DFT results

wurtzite beryllium monoxide, at 5 GPa by LDA -> volume per atom 6.5 Å^3/atom; vs experiment: BeO (P63mc) at ambient pressure: volume 6.90 Å³/atom (diffraction)
orthorhombic C1 Li1 [Immm, no. 71] by LDA -> volume per atom 10.9 Å^3/atom; vs experiment: volume 11.99 Å³/atom (diffraction)
Mg2Si [Fm-3m] by RPBE -> volume per atom 22.0 Å^3/atom; vs experiment: volume 21.34 Å³/atom (diffraction)
tetragonal Al3 As2 Sb1 [I4̄m2, no. 119] by LDA -> volume per atom 24.3 Å^3/atom